Computed values

evGW0 run on tetragonal ZnGeP2 (space group P-4m2, #115) finished: calculated band gap = 1.10 eV [measured: ZnGeP2 (I-42d): band gap = 2.0 eV (single crystal, absorption edge and electroreflectance)]
r²SCAN run on Sr2Lu2O5 (space group Pbam) finished: calculated band gap = 3.60 eV